Calculated properties

Formula, Space group, Case, experiment, Functional, Remark, Result
Li2RuIn, F-43m, -, -, BEEF-vdW, -, formation energy -0.02 eV per atom
TiZrSe4, P-3m1, -, -, r2SCAN, doubtful: the gap is so narrow that the bands may be crossed or inverted, theoretical band gap 0.14 eV
SrPdNiZn, R3m, -, -, PBEsol, without LO-TO splitting, highest zone-center phonon 234 cm⁻¹
In2SnTe2S3, P1, -, -, PET-OMAD-S (machine-learned potential), -, volume 34.0 Å³ per atom
Cd3ZnSTe3, R3m, +3% biaxial strain in the (11-20) plane, -, r2SCAN, -, "energy relative to the unstrained cell 13.59 meV/atom; mean in-plane stress, positive in tension 2.307 GPa"
YNaSTe, R3m, -, -, PBEsol, without LO-TO splitting, highest zone-center phonon 250 cm⁻¹
Pt3TeS2Se3, Cm, -2% uniaxial strain along [010], -, r²SCAN+D3(BJ), -, volume 21.2 Å³ per atom
RhNi2Mg3, P4/mmm, -, -, r2SCAN, -, density of states within about 0.2 eV of the Fermi level 0.366 states/eV per atom
PdSn, P63/mmc, -, -, SOGGA, -, lowest optical phonon at the zone centre (negative if imaginary) 115.7 cm⁻¹
ZnTlAlSe3Te, P1, "-1.5% biaxial strain in the (001) plane, other dimensions held", -, evGW@r²SCAN, -, theoretical smallest direct gap 1.542 eV
CdHg2Zn2Se5, I-4m2, +2% biaxial strain in the (001) plane, -, r²SCAN+SOC, -, volume 26.7 Å³ per atom
Hf3Te2SH3Br3, Cm, -, -, rVV10, -, shear modulus (Hill average) 21.31 GPa; Young's modulus (Hill average) 53.99 GPa; highest zone-centre vibration of the computed cell 1138 cm⁻¹; energy of mixing from HfSHBr and HfTeHBr in the R3m structure 1.039 meV/atom; Poisson's ratio (Hill average) 0.267
AuZn5, P-62m, -1% biaxial strain in the (0001) plane, -, HSE06, without LO-TO splitting, highest zone-center phonon 198 cm⁻¹
SrBi2ZrO6, R3, -, -, AM05, -, formation energy -2.17 eV per atom
BaMnGa2Ge, P4/mmm, -, -, revTPSS, doubtful: it includes the strain energy of another functional's geometry, formation energy -0.38 eV per atom
SrPb4Se4S, Immm, -, -, r²SCAN+rVV10+SOC, -, formation energy -0.94 eV per atom
HfNb2N, P4/nmm, -, -, vdW-DF, -, theoretical band gap 0.00 eV
K2PtS2, Immm, -, "a = 3.59, b = 7.08, c = 9.37 Å (diffraction, on the paper's own axes)", r2SCAN, -, lattice constant a 3.617 Å; lattice constant b 7.106 Å; lattice constant c 9.402 Å; density 4.637 g/cm³; mean distance to the nearest neighbour 2.728 Å
R-niobium(V) oxide, -, -1% uniaxial strain along [010], unstrained Nb2O5 (C2/m): volume 14.64 Å³/atom (diffraction), PBEsol, -, volume 13.8 Å³ per atom
BaAg2SnS4, I222, "-3.6% uniaxial strain along [010], other dimensions held", "unstrained BaAg2SnS4 (orthorhombic, I222): band gap 1.77 eV (single crystal)", HSE06, -, theoretical band gap 1.35 eV
CoPt2, C2/m, -, -, HSE06, -, volume 14.5 Å³ per atom
Zn3Al5, Cmmm, -, -, PBEsol, -, bulk modulus 83 GPa
InGa5N6, P3m1, -, -, r²SCAN+D4, -, formation energy -0.58 eV per atom
FrPdO2, Cmcm, -, -, PBEsol, -, density of states within about 0.2 eV of the Fermi level 0.713 states/eV per atom
magnesium germanium nitride, P3m1, -2% uniaxial strain along [0001], "MgGeN2 (Pna21): band gap 4.28 eV (film, optical transmittance)", PBE0, -, theoretical smallest direct gap 2.184 eV
AgCuZn2, I-4m2, -, -, PET-OMat-S (machine-learned potential), without LO-TO splitting, highest zone-center phonon 183 cm⁻¹
SnSb2S2Te2, R3m, +0.8% uniaxial strain along [1-100], -, r²SCAN+rVV10, -, "energy relative to the unstrained cell 0.309 meV/atom; uniaxial stress, positive in tension 0.451 GPa"
MgZrCo, Cmcm, at 3 GPa, -, r2SCAN, -, volume 17.7 Å³ per atom
Rh2Al3, P-3m1, on the lattice of Pt2Al3, -, PBEsol, -, lowest optical phonon at the zone centre (negative if imaginary) 156.9 cm⁻¹
Tl2MgF4, I4/mmm, -, -, PBEsol, -, electron effective mass 0.41 electron masses
scandium oxysulfide, C2/c, -, -, r2SCAN, -, electron effective mass 1.25 electron masses
magnesium metasilicate, R32, -, MgSiO3 (α1): formation enthalpy -1548.9 kJ/mol (298 K), HSE06, -, formation energy -2.76 eV per atom